Relaxed structures from a DFT study of K on Si's site in Si2CN4 (Aea2)

They can include metastable forms and reference structures, such as a clean host or a free molecule. Learned potentials proposed many of the starting structures, and made any amorphous part.

A periodic cell (12 C, 1 K, 48 N and 23 Si atoms, charge +1), relaxed in HSE06 with forces of up to 0.21 eV/Å left:
84
Lattice="10.9346 0 0 5.4673 -6.963 -7.2743 5.4673 6.963 -7.2743" pbc="T T T"
C 16.427 0.021 -14.317
K 10.766 0.672 -12.568
N 19.019 1.234 -11.958
C 13.729 0.035 -11.86
C 19.015 0.034 -11.87
N 13.396 1.196 -11.874
N 19.137 -1.152 -11.766
N 14 -1.132 -11.815
N 10.217 -3.013 -11.34
N 17.043 3.071 -11.333
Si 7.753 -4.348 -9.71
Si 13.076 -4.148 -9.693
Si 16.898 2.62 -9.658
Si 11.461 2.857 -9.676
Si 14.217 4.147 -9.684
Si 15.901 -3.094 -9.604
Si 10.329 -2.772 -9.639
N 11.142 1.191 -9.564
Si 8.679 4.05 -9.618
N 16.596 0.918 -9.477
C 16.541 -0.291 -9.402
C 10.885 0.027 -9.411
N 16.499 -1.502 -9.291
N 10.621 -1.136 -9.28
N 17.012 -4.454 -9.126
N 11.584 -3.724 -8.923
N 14.353 -3.293 -8.888
N 8.803 -3.201 -8.927
N 7.485 3.031 -8.908
N 12.961 3.242 -8.928
N 10.217 3.739 -8.896
N 15.706 3.673 -8.94
N 16.537 -5.568 -8.458
N 16.301 6.109 -7.537
Si 15.915 4.393 -7.379
Si 11.444 -4.118 -7.253
Si 8.675 -2.788 -7.258
Si 14.135 -2.695 -7.283
N 13.749 -1.049 -7.284
Si 7.63 2.845 -7.198
Si 13.197 2.951 -7.245
Si 10.41 4.158 -7.236
C 13.697 0.144 -7.135
N 11.183 -5.763 -6.988
N 8.266 -1.172 -6.973
N 13.641 1.332 -6.967
N 10.743 5.806 -7.049
C 8.06 0.014 -6.93
N 7.842 1.193 -6.832
N 7.554 -3.847 -6.506
N 12.938 -3.655 -6.483
N 10.191 -3.197 -6.503
N 15.633 -2.877 -6.453
N 11.668 3.24 -6.487
N 6.165 3.466 -6.496
N 8.908 3.77 -6.474
N 14.391 4.021 -6.543
Si 5.952 2.995 -4.853
Si 7.642 -4.092 -4.819
Si 13.101 -4.091 -4.827
Si 10.393 -2.862 -4.813
Si 4.88 -2.661 -4.767
Si 11.495 2.771 -4.835
Si 8.772 4.152 -4.793
Si 14.157 4.214 -4.83
C 11.002 -0.068 -4.653
N 11.173 1.116 -4.701
N 5.528 1.352 -4.68
N 10.846 -1.257 -4.562
C 5.374 0.168 -4.615
N 5.213 -1.026 -4.51
N 6.113 -3.697 -4.092
N 8.879 -3.187 -4.065
N 13.012 3.145 -4.079
N 7.467 3.278 -4.071
N 3.388 -3.165 -4.032
N 10.247 3.673 -4.042
N 2.947 1.075 -2.292
N 7.855 1.15 -2.272
N 8.456 -1.17 -2.163
C 2.872 -0.119 -2.174
C 8.154 -0.01 -2.239
N 2.808 -1.303 -2.007
C 11 0.24 -0.849

A periodic cell (12 C, 1 K, 48 N and 23 Si atoms, charge +3), relaxed in DD-RSH-CAM with forces of up to 0.17 eV/Å left:
84
Lattice="10.9346 0 0 5.4673 -6.963 -7.2743 5.4673 6.963 -7.2743" pbc="T T T"
C 16.441 0.035 -14.328
C 11.735 0.035 -13.67
N 12.296 1.023 -13.247
Si 13.001 2.116 -11.928
N 13.891 -1.335 -11.767
N 18.958 1.262 -11.816
N 19.394 -1.086 -11.687
C 19.155 0.088 -11.709
C 13.734 -0.246 -11.355
N 11.587 2.95 -11.363
N 13.573 0.88 -10.937
Si 13.174 -4.223 -9.798
Si 10.464 -2.948 -9.776
Si 15.782 -2.64 -9.764
Si 14.151 4.05 -9.845
Si 8.801 4.282 -9.775
Si 16.93 2.989 -9.735
Si 7.654 -4.068 -9.553
N 16.12 -1.014 -9.591
C 16.361 0.167 -9.559
Si 11.448 2.77 -9.646
N 16.609 1.327 -9.496
N 11.053 1.046 -9.313
C 10.823 -0.084 -9.146
N 11.681 -3.857 -9.006
N 8.958 -3.153 -8.974
N 14.319 -3.157 -9.032
N 7.519 3.395 -9.02
N 10.257 3.774 -8.952
N 15.687 3.955 -8.972
N 10.542 -1.297 -8.943
N 12.966 3.171 -8.94
N 17.032 -3.435 -8.702
Si 9.417 -2.107 -7.704
N 6.001 -3.459 -7.416
Si 14.188 -2.711 -7.39
Si 7.676 2.974 -7.366
Si 11.538 -4.136 -7.306
Si 13.232 2.917 -7.255
Si 10.465 4.166 -7.271
Si 15.962 4.406 -7.265
N 7.95 1.306 -7.179
K 14.119 -6.658 -7.097
N 13.911 -1.089 -7.092
C 13.793 0.109 -7.056
C 8.17 0.157 -7.127
N 10.813 5.822 -7.096
N 11.205 -5.752 -6.963
N 8.37 -1.039 -7.035
N 13.673 1.29 -6.981
N 5.623 6.05 -6.856
N 15.876 -3.109 -6.748
N 13.09 -3.771 -6.57
N 10.358 -3.057 -6.637
N 6.18 3.309 -6.588
N 11.703 3.226 -6.493
N 8.949 3.795 -6.545
N 14.39 4.025 -6.514
Si 6.007 2.776 -4.966
Si 13.156 -4.043 -4.851
Si 5.084 -2.875 -4.897
Si 10.287 -2.85 -4.928
Si 8.773 4.023 -4.867
C 5.576 -0.067 -4.792
N 5.619 1.126 -4.809
Si 11.522 2.758 -4.83
Si 14.199 4.229 -4.784
N 5.545 -1.268 -4.745
C 10.826 -0.038 -4.666
N 11.197 1.103 -4.676
N 10.437 -1.171 -4.635
N 11.634 -3.645 -4.153
N 8.818 -3.517 -4.236
N 3.515 -3.107 -4.188
N 7.512 3.086 -4.184
N 4.828 3.781 -4.15
N 10.268 3.68 -4.072
N 12.968 3.253 -3.984
N 8.209 -1.263 -2.542
C 8.153 -0.078 -2.516
N 3.073 -1.013 -2.298
N 8.117 1.112 -2.324
C 2.695 0.112 -2.184
N 2.314 1.243 -2.027

A periodic cell (12 C, 1 K, 48 N and 23 Si atoms, charge +2, net moment 1 μB), relaxed in DD-RSH-CAM with forces of up to 0.19 eV/Å left:
84
Lattice="10.9346 0 0 5.4673 -6.963 -7.2743 5.4673 6.963 -7.2743" pbc="T T T"
C 16.44 0.037 -14.335
C 11.782 -0.044 -13.634
N 12.29 0.977 -13.225
C 19.159 0.07 -11.854
N 18.972 1.248 -11.945
Si 12.988 2.122 -11.917
N 19.396 -1.1 -11.767
N 13.856 -1.34 -11.744
N 11.568 2.939 -11.371
C 13.729 -0.246 -11.338
N 13.586 0.888 -10.932
Si 13.163 -4.219 -9.773
Si 10.44 -2.952 -9.78
Si 14.142 4.05 -9.83
Si 8.782 4.272 -9.777
Si 15.82 -2.687 -9.731
Si 11.43 2.768 -9.653
Si 16.919 2.959 -9.732
Si 7.6 -4.053 -9.558
N 16.071 -1.023 -9.6
C 16.341 0.145 -9.558
N 16.609 1.305 -9.488
N 11.032 1.041 -9.32
C 10.801 -0.09 -9.15
N 11.661 -3.847 -9.007
N 14.322 -3.171 -9.011
N 8.934 -3.147 -8.983
N 7.505 3.381 -9.01
N 15.682 3.94 -8.971
N 10.523 -1.301 -8.947
N 12.953 3.158 -8.947
N 10.237 3.763 -8.95
N 17.034 -3.496 -8.769
Si 9.393 -2.123 -7.708
N 6.091 -3.417 -7.37
Si 14.215 -2.717 -7.361
Si 7.667 2.97 -7.355
K 15.004 -5.81 -7.274
Si 11.52 -4.134 -7.308
Si 13.209 2.904 -7.259
Si 10.448 4.175 -7.272
Si 15.949 4.364 -7.26
N 7.969 1.311 -7.167
N 13.872 -1.092 -7.112
C 13.756 0.099 -7.07
C 8.18 0.159 -7.114
N 10.794 5.825 -7.096
N 11.166 -5.745 -6.978
N 8.378 -1.032 -7.016
N 13.632 1.282 -6.988
N 5.669 5.985 -6.84
N 15.805 -3.156 -6.693
N 13.048 -3.734 -6.574
N 10.32 -3.07 -6.637
N 6.171 3.273 -6.576
N 11.681 3.224 -6.5
N 8.932 3.802 -6.535
N 14.392 3.97 -6.524
Si 13.136 -4.053 -4.873
Si 5.047 -2.888 -4.934
Si 10.273 -2.861 -4.924
Si 6.004 2.755 -4.947
N 5.62 1.113 -4.772
Si 11.507 2.762 -4.834
Si 8.765 4.021 -4.85
Si 14.189 4.21 -4.811
N 5.514 -1.278 -4.682
C 5.561 -0.083 -4.747
C 10.818 -0.044 -4.663
N 11.166 1.103 -4.676
N 10.451 -1.184 -4.625
N 11.613 -3.674 -4.153
N 8.796 -3.506 -4.227
N 3.488 -3.129 -4.179
N 7.515 3.065 -4.168
N 4.819 3.774 -4.157
N 10.261 3.686 -4.072
N 12.96 3.242 -4.01
N 8.219 -1.264 -2.487
C 8.132 -0.085 -2.417
N 3.048 -1.031 -2.301
N 8.076 1.109 -2.25
C 2.707 0.11 -2.196
N 2.366 1.248 -2.048

A periodic cell (12 C, 1 K, 48 N and 23 Si atoms, charge +1, net moment 2 μB), relaxed in DD-RSH-CAM with forces of up to 0.15 eV/Å left:
84
Lattice="10.9346 0 0 5.4673 -6.963 -7.2743 5.4673 6.963 -7.2743" pbc="T T T"
C 16.41 0.022 -14.328
K 10.613 1.183 -12.9
C 13.679 0.027 -11.893
C 19.032 0.024 -11.881
N 13.337 1.178 -11.935
N 18.965 1.212 -11.945
N 19.183 -1.156 -11.806
N 13.978 -1.126 -11.836
N 10.212 -3.077 -11.322
Si 7.826 -4.352 -9.726
Si 13.083 -4.137 -9.661
Si 16.918 2.644 -9.661
Si 11.463 2.86 -9.668
Si 14.196 4.149 -9.67
Si 15.848 -3.007 -9.604
Si 10.35 -2.769 -9.636
N 11.148 1.189 -9.572
Si 8.701 4.036 -9.61
C 10.891 0.03 -9.458
N 16.619 0.946 -9.467
C 16.543 -0.25 -9.406
N 16.487 -1.457 -9.318
N 10.623 -1.128 -9.348
N 17.019 -4.47 -9.097
N 11.587 -3.722 -8.906
N 14.351 -3.272 -8.87
N 8.826 -3.219 -8.905
N 7.475 3.068 -8.878
N 12.955 3.251 -8.899
N 10.214 3.71 -8.862
N 15.699 3.667 -8.931
N 16.456 -5.53 -8.587
N 16.35 6.133 -7.714
Si 15.897 4.242 -7.349
Si 11.447 -4.114 -7.236
Si 8.697 -2.779 -7.241
Si 14.215 -2.743 -7.199
N 13.741 -1.08 -7.24
Si 7.653 2.836 -7.185
Si 13.176 2.896 -7.235
Si 10.413 4.163 -7.22
C 13.666 0.097 -7.119
N 11.162 -5.77 -7.021
N 8.329 -1.148 -7.024
C 8.094 0.021 -6.962
N 13.586 1.292 -6.975
N 10.727 5.811 -7.048
N 7.856 1.188 -6.857
N 7.556 -3.8 -6.475
N 12.917 -3.664 -6.466
N 10.19 -3.211 -6.48
N 11.669 3.252 -6.458
N 6.179 3.436 -6.464
N 8.916 3.761 -6.451
N 14.399 3.963 -6.517
N 15.621 -3.048 -6.403
Si 7.636 -4.089 -4.79
Si 13.116 -4.087 -4.822
Si 10.396 -2.859 -4.802
Si 4.873 -2.683 -4.82
Si 11.486 2.775 -4.823
Si 5.964 2.934 -4.812
Si 8.756 4.158 -4.781
Si 14.17 4.203 -4.807
N 5.566 1.31 -4.667
N 10.787 -1.228 -4.585
C 10.981 -0.053 -4.638
C 5.381 0.129 -4.574
N 11.181 1.124 -4.636
N 5.188 -1.039 -4.434
N 6.14 -3.662 -4.052
N 12.999 3.154 -4.058
N 11.597 -3.851 -4.04
N 3.402 -3.204 -3.997
N 8.899 -3.217 -4.036
N 7.472 3.276 -4.044
N 10.237 3.67 -4.018
N 2.917 1.058 -2.298
N 8.466 -1.159 -2.175
C 2.891 -0.135 -2.185
C 8.159 -0.003 -2.234
N 7.874 1.153 -2.247
N 2.853 -1.305 -2.015
C 11.069 0.238 -0.945

A periodic cell (12 C, 1 K, 48 N and 23 Si atoms, charge -1, net moment 2 μB), relaxed in DD-RSH-CAM with forces of up to 0.17 eV/Å left:
84
Lattice="10.9346 0 0 5.4673 -6.963 -7.2743 5.4673 6.963 -7.2743" pbc="T T T"
C 16.393 0.042 -14.395
C 10.951 -0.577 -13.287
N 11.02 0.184 -12.413
N 19.202 -1.201 -11.916
N 13.884 -1.115 -11.94
C 19.069 -0.013 -11.948
C 13.757 0.071 -11.946
N 18.876 1.163 -11.945
N 13.705 1.264 -11.907
Si 7.751 -4.135 -9.736
Si 13.163 -4.08 -9.716
Si 10.439 -2.756 -9.741
Si 15.837 -2.703 -9.731
Si 11.489 2.861 -9.734
Si 16.954 2.882 -9.716
Si 8.757 4.154 -9.715
Si 14.225 4.193 -9.698
N 10.733 -1.121 -9.481
N 16.137 -1.077 -9.476
C 10.958 0.052 -9.524
C 16.394 0.084 -9.499
N 11.175 1.221 -9.466
N 16.652 1.242 -9.476
N 17.12 -3.702 -9.24
N 11.654 -3.713 -8.974
N 8.947 -3.173 -8.971
N 14.376 -3.144 -8.959
N 12.98 3.261 -8.956
N 10.252 3.783 -8.95
N 15.719 3.791 -8.953
N 7.514 3.248 -8.941
K 16.075 -5.498 -7.615
Si 11.503 -4.106 -7.306
Si 8.784 -2.778 -7.309
Si 14.238 -2.743 -7.261
Si 7.68 2.83 -7.286
Si 13.133 2.855 -7.291
Si 15.906 4.133 -7.273
Si 10.404 4.182 -7.291
N 13.64 -1.145 -7.191
N 11.131 -5.748 -7.124
N 8.358 -1.174 -7.065
C 8.225 0.013 -7.109
C 13.54 0.035 -7.144
N 8.097 1.193 -7.11
N 13.411 1.221 -7.062
N 5.378 5.721 -7.083
N 10.716 5.832 -7.085
N 7.649 -3.815 -6.54
N 12.996 -3.755 -6.542
N 10.277 -3.164 -6.539
N 15.671 -3.018 -6.517
N 6.167 3.101 -6.526
N 11.638 3.266 -6.521
N 14.382 3.749 -6.533
N 8.896 3.798 -6.537
Si 13.161 -4.133 -4.873
Si 4.934 -2.795 -4.913
Si 10.425 -2.776 -4.864
Si 11.473 2.867 -4.858
Si 8.734 4.205 -4.879
Si 14.209 4.158 -4.883
Si 7.707 -4.106 -4.839
Si 6.014 2.807 -4.846
N 10.775 -1.128 -4.681
C 10.926 0.054 -4.678
N 11.065 1.238 -4.627
N 5.268 -1.153 -4.491
C 5.476 0.013 -4.532
N 5.686 1.196 -4.502
N 6.204 -3.707 -4.117
N 11.656 -3.712 -4.11
N 3.453 -3.23 -4.079
N 8.927 -3.124 -4.087
N 13.024 3.143 -4.144
N 7.522 3.247 -4.112
N 4.791 3.804 -4.128
N 10.247 3.848 -4.128
N 2.968 -1.151 -2.251
N 8.398 -1.119 -2.221
C 2.747 0.014 -2.217
C 8.229 0.057 -2.234
N 8.093 1.246 -2.184
N 2.508 1.186 -2.135

A periodic cell (12 C, 1 K, 48 N and 23 Si atoms, charge -2, net moment 1 μB), relaxed in DD-RSH-CAM with forces of up to 0.11 eV/Å left:
84
Lattice="10.9346 0 0 5.4673 -6.963 -7.2743 5.4673 6.963 -7.2743" pbc="T T T"
C 16.396 0.04 -14.407
C 10.982 -0.606 -13.304
N 11.051 0.108 -12.391
N 13.917 -1.1 -11.961
C 19.09 -0.002 -11.97
N 18.907 1.177 -11.984
N 19.222 -1.187 -11.927
C 13.756 0.078 -11.907
N 13.669 1.268 -11.808
Si 7.667 -4.14 -9.763
Si 13.176 -4.061 -9.712
Si 10.413 -2.763 -9.738
Si 15.943 -2.849 -9.708
Si 16.931 2.815 -9.724
Si 11.477 2.864 -9.726
Si 8.716 4.141 -9.687
Si 14.228 4.201 -9.693
N 16.222 -1.165 -9.502
N 10.698 -1.116 -9.481
C 16.401 0.004 -9.525
C 10.949 0.05 -9.52
N 11.192 1.217 -9.457
N 16.577 1.191 -9.508
N 17.127 -3.824 -9.178
N 11.657 -3.697 -8.976
N 8.928 -3.195 -8.993
N 14.401 -3.16 -8.951
N 12.969 3.283 -8.956
N 15.719 3.767 -8.962
N 7.498 3.173 -8.943
N 10.233 3.773 -8.946
K 16.119 -5.398 -7.486
Si 11.495 -4.099 -7.311
Si 8.75 -2.814 -7.336
Si 14.222 -2.71 -7.275
N 13.564 -1.123 -7.275
Si 7.675 2.804 -7.28
Si 13.137 2.878 -7.291
Si 15.917 4.137 -7.291
Si 10.395 4.176 -7.291
C 13.53 0.059 -7.191
N 11.145 -5.75 -7.129
N 8.326 -1.201 -7.072
C 8.202 -0.015 -7.094
N 8.087 1.169 -7.066
N 13.475 1.249 -7.076
N 5.409 5.727 -7.119
N 10.714 5.831 -7.104
N 14.388 3.79 -6.558
N 7.678 -3.859 -6.503
N 12.98 -3.727 -6.543
N 10.252 -3.181 -6.546
N 15.626 -2.909 -6.463
N 6.166 3.103 -6.529
N 11.635 3.264 -6.533
N 8.886 3.79 -6.544
Si 13.15 -4.121 -4.879
Si 10.414 -2.785 -4.87
Si 4.896 -2.746 -4.862
Si 11.489 2.872 -4.852
Si 8.755 4.21 -4.878
Si 14.218 4.16 -4.898
Si 7.692 -4.103 -4.807
Si 6.023 2.83 -4.846
N 10.787 -1.146 -4.685
C 10.945 0.039 -4.707
N 11.094 1.219 -4.694
C 5.466 0.038 -4.477
N 5.724 1.206 -4.522
N 5.22 -1.119 -4.367
N 13.052 3.146 -4.196
N 6.178 -3.691 -4.108
N 11.636 -3.742 -4.116
N 3.423 -3.225 -4.053
N 8.915 -3.107 -4.083
N 7.527 3.268 -4.109
N 4.8 3.818 -4.134
N 10.248 3.833 -4.148
N 2.659 1.173 -2.283
N 2.873 -1.201 -2.16
N 8.438 -1.108 -2.202
C 2.765 -0.01 -2.243
C 8.236 0.064 -2.232
N 8.053 1.244 -2.205

A periodic cell (12 C, 1 K, 48 N and 23 Si atoms, charge -3), relaxed in DD-RSH-CAM with forces of up to 0.13 eV/Å left:
84
Lattice="10.9346 0 0 5.4673 -6.963 -7.2743 5.4673 6.963 -7.2743" pbc="T T T"
C 16.389 0.053 -14.408
C 10.939 -0.63 -13.301
N 10.99 0.051 -12.362
N 13.897 -1.092 -11.951
C 19.079 -0.002 -11.973
N 18.904 1.177 -11.969
N 19.197 -1.191 -11.945
C 13.719 0.09 -11.858
N 13.594 1.264 -11.717
Si 7.67 -4.131 -9.761
Si 13.167 -4.066 -9.719
Si 10.402 -2.768 -9.726
Si 15.925 -2.846 -9.721
Si 16.943 2.82 -9.73
Si 11.483 2.864 -9.739
Si 8.721 4.135 -9.693
Si 14.235 4.192 -9.714
N 16.207 -1.159 -9.506
N 10.709 -1.119 -9.491
C 10.944 0.05 -9.519
C 16.404 0.007 -9.53
N 16.598 1.191 -9.516
N 11.172 1.22 -9.448
N 17.105 -3.837 -9.237
N 11.654 -3.703 -8.973
N 8.928 -3.206 -8.98
N 14.387 -3.16 -8.962
N 12.974 3.285 -8.96
N 15.722 3.758 -8.966
N 7.504 3.174 -8.941
N 10.236 3.775 -8.946
K 16.425 -5.261 -7.31
Si 11.495 -4.078 -7.299
Si 8.715 -2.887 -7.28
Si 14.203 -2.701 -7.287
N 13.515 -1.118 -7.304
Si 7.682 2.792 -7.276
Si 13.132 2.884 -7.297
Si 15.92 4.133 -7.302
Si 10.394 4.184 -7.293
C 13.496 0.063 -7.205
N 11.131 -5.737 -7.123
N 8.419 -1.183 -7.13
C 8.252 -0.012 -7.112
N 8.105 1.18 -7.053
N 13.456 1.253 -7.075
N 5.397 5.73 -7.134
N 10.719 5.84 -7.112
N 10.311 -3.106 -6.559
N 8.881 3.81 -6.553
N 14.393 3.782 -6.564
N 7.664 -3.841 -6.498
N 12.997 -3.744 -6.546
N 15.593 -2.84 -6.467
N 6.166 3.111 -6.529
N 11.637 3.279 -6.53
Si 7.695 -4.081 -4.895
Si 13.159 -4.116 -4.878
Si 10.422 -2.773 -4.879
Si 4.917 -2.738 -4.871
Si 8.74 4.233 -4.886
Si 14.22 4.161 -4.905
Si 6.022 2.842 -4.847
Si 11.484 2.886 -4.846
C 10.946 0.052 -4.687
N 11.088 1.234 -4.703
N 10.8 -1.131 -4.632
C 5.464 0.049 -4.471
N 5.707 1.221 -4.522
N 5.227 -1.108 -4.352
N 13.058 3.149 -4.204
N 10.236 3.852 -4.164
N 6.179 -3.687 -4.107
N 11.647 -3.734 -4.118
N 3.436 -3.226 -4.057
N 8.933 -3.119 -4.091
N 7.524 3.271 -4.113
N 4.797 3.825 -4.132
N 2.637 1.165 -2.293
N 2.881 -1.203 -2.163
N 8.439 -1.114 -2.2
C 2.759 -0.014 -2.249
C 8.238 0.059 -2.236
N 8.043 1.237 -2.226

A periodic cell (12 C, 1 K, 48 N and 23 Si atoms, charge +1), relaxed in DD-RSH-CAM with forces of up to 0.10 eV/Å left:
84
Lattice="10.9346 0 0 5.4673 -6.963 -7.2743 5.4673 6.963 -7.2743" pbc="T T T"
C 16.44 0.011 -14.312
K 10.667 1.003 -12.834
N 13.337 1.205 -11.994
N 18.984 1.235 -11.959
N 13.97 -1.101 -11.87
C 19.042 0.043 -11.881
C 13.679 0.051 -11.94
N 19.201 -1.133 -11.794
N 10.201 -3.086 -11.318
Si 7.746 -4.344 -9.72
Si 13.08 -4.147 -9.672
Si 14.199 4.138 -9.655
Si 15.893 -3.092 -9.617
Si 10.329 -2.789 -9.635
Si 16.894 2.634 -9.646
Si 11.461 2.839 -9.625
Si 8.688 4.065 -9.602
N 16.625 0.918 -9.469
N 11.155 1.17 -9.537
C 16.541 -0.284 -9.406
C 10.897 0.009 -9.434
N 16.474 -1.49 -9.309
N 10.635 -1.15 -9.336
N 17.009 -4.462 -9.148
N 11.582 -3.731 -8.901
N 14.366 -3.297 -8.872
N 8.798 -3.213 -8.912
N 7.467 3.079 -8.89
N 12.956 3.24 -8.883
N 10.206 3.716 -8.861
N 15.692 3.667 -8.923
N 16.538 -5.605 -8.522
N 16.295 6.102 -7.576
Si 15.91 4.385 -7.368
Si 8.647 -2.738 -7.269
Si 11.435 -4.134 -7.241
Si 14.211 -2.739 -7.244
N 13.895 -1.074 -7.197
Si 7.629 2.878 -7.191
Si 13.199 2.917 -7.218
Si 10.413 4.153 -7.215
C 13.754 0.109 -7.095
N 11.209 -5.781 -6.99
N 8.371 -1.099 -7.049
C 8.108 0.066 -6.976
N 13.618 1.29 -6.971
N 10.749 5.806 -7.044
N 7.848 1.223 -6.86
N 7.451 -3.675 -6.456
N 12.909 -3.613 -6.452
N 10.125 -3.262 -6.475
N 11.669 3.236 -6.463
N 6.166 3.47 -6.477
N 8.908 3.783 -6.46
N 14.397 3.986 -6.519
N 15.606 -3.22 -6.339
Si 7.616 -4.067 -4.789
Si 13.102 -4.081 -4.803
Si 10.376 -2.869 -4.789
Si 11.478 2.772 -4.819
Si 5.957 2.963 -4.84
Si 8.749 4.171 -4.79
Si 14.165 4.212 -4.817
Si 4.905 -2.699 -4.744
C 10.975 -0.064 -4.676
N 11.174 1.109 -4.682
N 5.594 1.308 -4.705
N 10.786 -1.244 -4.638
C 5.412 0.132 -4.637
N 5.228 -1.049 -4.537
N 12.988 3.177 -4.071
N 11.578 -3.865 -4.039
N 6.134 -3.682 -4.008
N 3.395 -3.174 -4.005
N 8.88 -3.214 -4.03
N 7.459 3.298 -4.044
N 10.222 3.678 -4.042
N 2.934 1.084 -2.323
N 7.865 1.148 -2.266
N 8.441 -1.168 -2.191
C 2.893 -0.103 -2.192
C 8.151 -0.01 -2.246
N 2.866 -1.277 -2.015
C 11.002 0.217 -0.898

A periodic cell (12 C, 1 K, 48 N and 23 Si atoms, charge +1), relaxed in DD-RSH-CAM with forces of up to 0.14 eV/Å left:
84
Lattice="10.9346 0 0 5.4673 -6.963 -7.2743 5.4673 6.963 -7.2743" pbc="T T T"
C 16.422 0.018 -14.327
K 10.694 0.958 -12.79
N 13.359 1.193 -11.964
C 13.692 0.037 -11.912
C 19.048 0.03 -11.872
N 18.985 1.221 -11.944
N 13.973 -1.117 -11.846
N 19.217 -1.143 -11.79
N 10.207 -3.083 -11.322
N 17.05 3.099 -11.305
Si 7.751 -4.342 -9.706
Si 13.079 -4.149 -9.681
Si 14.212 4.147 -9.664
Si 15.885 -3.09 -9.606
Si 10.341 -2.792 -9.638
N 11.156 1.178 -9.562
Si 16.894 2.631 -9.64
Si 11.463 2.847 -9.648
Si 8.686 4.047 -9.598
C 10.901 0.015 -9.455
N 16.612 0.917 -9.465
N 10.642 -1.144 -9.359
C 16.531 -0.283 -9.395
N 16.465 -1.489 -9.288
N 17.009 -4.452 -9.13
N 11.595 -3.727 -8.904
N 14.346 -3.282 -8.882
N 8.825 -3.225 -8.903
N 7.47 3.064 -8.888
N 12.954 3.254 -8.901
N 10.211 3.715 -8.868
N 15.698 3.672 -8.92
N 16.542 -5.593 -8.502
N 16.294 6.107 -7.57
Si 15.918 4.386 -7.365
Si 14.11 -2.709 -7.271
Si 11.444 -4.125 -7.238
Si 8.714 -2.767 -7.248
N 13.797 -1.057 -7.246
Si 7.633 2.852 -7.19
Si 13.187 2.939 -7.229
Si 10.409 4.16 -7.22
C 13.685 0.127 -7.13
N 10.734 5.811 -7.06
N 11.182 -5.774 -7.005
N 8.339 -1.137 -7.019
C 8.099 0.034 -6.961
N 13.58 1.307 -6.992
N 7.851 1.197 -6.86
N 7.543 -3.746 -6.461
N 12.929 -3.665 -6.455
N 10.204 -3.208 -6.481
N 11.666 3.253 -6.462
N 6.169 3.458 -6.481
N 8.909 3.769 -6.46
N 14.4 3.984 -6.526
N 15.534 -3.069 -6.362
Si 7.649 -4.083 -4.791
Si 13.095 -4.102 -4.801
Si 10.397 -2.854 -4.798
Si 11.486 2.779 -4.816
Si 5.959 2.971 -4.844
Si 8.755 4.162 -4.789
Si 14.17 4.202 -4.82
Si 4.878 -2.672 -4.718
N 11.185 1.121 -4.671
N 5.584 1.316 -4.709
N 10.803 -1.232 -4.591
C 10.988 -0.053 -4.65
C 5.404 0.144 -4.641
N 5.224 -1.04 -4.547
N 12.996 3.176 -4.061
N 7.463 3.284 -4.056
N 6.136 -3.677 -4.045
N 3.395 -3.199 -4.001
N 8.899 -3.214 -4.033
N 10.226 3.677 -4.035
C 8.163 -0.007 -2.251
N 2.909 1.071 -2.318
N 7.881 1.152 -2.271
N 8.447 -1.164 -2.195
C 2.874 -0.117 -2.197
N 2.853 -1.294 -2.035
C 11.002 0.227 -0.884

A periodic cell (12 C, 48 N and 24 Si atoms), relaxed in DD-RSH-CAM with forces of up to 0.27 eV/Å left:
84
Lattice="10.9346 0 0 5.4673 -6.963 -7.2743 5.4673 6.963 -7.2743" pbc="T T T"
C 10.932 -0.007 -14.331
C 16.396 -0.01 -14.335
N 13.848 -1.184 -11.891
N 19.308 -1.19 -11.88
C 13.663 -0.006 -11.909
C 19.126 -0.013 -11.905
N 13.475 1.17 -11.886
N 18.943 1.165 -11.89
Si 7.661 -4.157 -9.678
Si 13.131 -4.156 -9.683
Si 10.398 -2.827 -9.679
Si 15.865 -2.824 -9.679
Si 11.46 2.808 -9.678
Si 16.927 2.81 -9.675
Si 8.725 4.134 -9.679
Si 14.193 4.136 -9.676
N 10.721 -1.183 -9.466
N 16.189 -1.18 -9.462
C 10.93 -0.01 -9.482
C 16.392 -0.006 -9.48
N 11.138 1.164 -9.457
N 16.595 1.169 -9.457
N 11.631 -3.767 -8.921
N 17.093 -3.77 -8.922
N 8.897 -3.22 -8.921
N 14.364 -3.22 -8.923
N 7.495 3.198 -8.918
N 12.962 3.193 -8.917
N 10.23 3.751 -8.92
N 15.696 3.752 -8.917
Si 5.983 -4.153 -7.255
Si 11.46 -4.154 -7.255
Si 8.721 -2.834 -7.254
Si 14.186 -2.829 -7.258
Si 7.668 2.801 -7.255
Si 13.139 2.807 -7.25
Si 10.4 4.134 -7.252
Si 15.868 4.14 -7.251
N 13.822 -1.191 -7.058
C 8.198 -0.017 -7.059
C 13.658 -0.01 -7.059
N 5.637 -5.79 -7.043
N 11.125 -5.798 -7.046
N 8.378 -1.195 -7.031
N 8.018 1.162 -7.046
N 13.493 1.171 -7.02
N 5.286 5.776 -7.033
N 10.732 5.777 -7.035
N 7.488 -3.775 -6.497
N 12.963 -3.775 -6.492
N 10.225 -3.219 -6.496
N 15.691 -3.204 -6.497
N 6.163 3.192 -6.498
N 11.63 3.185 -6.497
N 8.894 3.748 -6.497
N 14.364 3.758 -6.497
Si 7.664 -4.153 -4.83
Si 13.134 -4.156 -4.824
Si 4.932 -2.822 -4.829
Si 10.397 -2.831 -4.829
Si 5.99 2.811 -4.83
Si 11.456 2.806 -4.829
Si 8.725 4.139 -4.83
Si 14.188 4.134 -4.83
N 5.259 -1.18 -4.61
N 10.753 -1.191 -4.625
C 5.462 -0.006 -4.63
C 10.928 -0.012 -4.638
N 5.663 1.169 -4.607
N 11.102 1.167 -4.609
N 6.161 -3.767 -4.07
N 11.626 -3.776 -4.07
N 3.432 -3.214 -4.07
N 8.894 -3.213 -4.068
N 7.495 3.194 -4.074
N 12.961 3.185 -4.072
N 4.757 3.75 -4.07
N 10.229 3.756 -4.072
N 2.924 -1.186 -2.192
N 8.39 -1.186 -2.181
C 2.726 -0.011 -2.206
C 8.194 -0.01 -2.208
N 2.527 1.164 -2.179
N 7.997 1.165 -2.194
